Computed values

r²SCAN predicts that a Na_Zr center in rock-salt zirconium carbide (space group Fm-3m, cubic) (site fraction 1/16) has a lattice parameter along the a axis of 4.721 Å, a ⟨d_NN⟩ (dopant site, 6-fold coordination) of 2.474 Å and a relative change in mean atomic volume of 0.614 %. Measurements on RbGdTe4 (P4/nbm) find a = 6.859, c = 9.001 Å (diffraction). GGA-PBEsol predicts that tetragonal RbGdTe4 (space group P4/nbm, tetragonal) has a lattice parameter along the a axis of 6.753 Å and a length of lattice vector c of 9.096 Å. r²SCAN predicts that an Al_C center in rhombohedral beta-CuCNS (site fraction 1/13) has a lattice parameter along the a axis of 3.800 Å, a length of lattice vector c of 16.45 Å, an average nearest-neighbor distance at the doped site of 1.723 Å and a relative change in mean atomic volume of 1.183 %. r²SCAN predicts that a Si_Al center in orthorhombic InGaAlSb3 (space group Amm2, orthorhombic) (site fraction 1/4) has a lattice parameter along the a axis of 17.03 Å, a b lattice parameter of 5.826 Å, a length of lattice vector c of 6.091 Å, a ⟨d_NN⟩ (dopant site, 8-fold coordination) of 3.118 Å and a relative change in mean atomic volume of -0.046 %. r²SCAN gives In substituting for Mg (next to 8 Mg and 4 Sc) in Mg5Sc4 (space group I4/mmm) (10% In) a lattice parameter along the a axis of 9.441 Å, a length of lattice vector c of 4.693 Å, a ⟨d_NN⟩ (dopant site, 12-fold coordination) of 3.158 Å and a relative change in mean atomic volume of -1.178 %. r²SCAN predicts that a Se_Te center (site 1 of 2) in tetragonal YAgTe2O8 (space group I-4, tetragonal) (site fraction 1/8) has a lattice parameter along the a axis of 5.249 Å, a length of lattice vector c of 11.41 Å, a ⟨d_NN⟩ (dopant site, 4-fold coordination) of 1.663 Å and a relative change in mean atomic volume of -0.545 %. r²SCAN predicts that tetragonal Sn3Ge2Si (space group I-4m2, tetragonal) has a lattice parameter along the a axis of 4.313 Å, a length of lattice vector c of 18.21 Å, a mass density of 5.191 g cm⁻³, an average distance from each atom to its closest neighbor of 2.632 Å and a minimum pair distance r_min (H atoms omitted) of 2.618 Å. GGA-PBEsol gives a (100) slab of Ba6CaMg (~10 Å thick ({110} of the parent tetragonal lattice)) a lattice parameter along the a axis of 6.350 Å, a b lattice parameter of 20.22 Å, an average distance from each atom to its closest neighbor of 3.844 Å and a geometric thickness (center to center of the outermost atoms) of 6.665 Å. r²SCAN gives S substituting for O (next to 2 Sn and 2 Zn) in Zn4HfSnO8 (space group P2/m) (1 in 16) a lattice parameter along the a axis of 5.278 Å, a b lattice parameter of 3.281 Å, a length of lattice vector c of 9.817 Å, a ⟨d_NN⟩ (dopant site, 4-fold coordination) of 2.352 Å and a relative change in mean atomic volume of 4.464 %. r²SCAN gives a Fe_W center in monoclinic WAs2 (tungsten diarsenide) (space group C2/m, monoclinic) (site fraction 1/12) a lattice parameter along the a axis of 9.053 Å, a b lattice parameter of 3.363 Å, a length of lattice vector c of 7.671 Å, a ⟨d_NN⟩ (dopant site, 11-fold coordination) of 2.799 Å and a relative change in mean atomic volume of -0.610 %. r²SCAN gives Sc3SbSe2 (space group C2/c) a lattice parameter along the a axis of 6.873 Å, a b lattice parameter of 11.89 Å, a length of lattice vector c of 6.868 Å, a mass density of 5.201 g cm⁻³, an average distance from each atom to its closest neighbor of 2.761 Å and a conventional unit-cell parameter β of 109.4 degrees. r²SCAN predicts that Mo substituting for Fe in FeB (space group Cmcm) (1 in 12) has a lattice parameter along the a axis of 2.956 Å, a b lattice parameter of 7.709 Å, a length of lattice vector c of 2.942 Å, a ⟨d_NN⟩ (dopant site, 7-fold coordination) of 2.227 Å and a relative change in mean atomic volume of 3.828 %.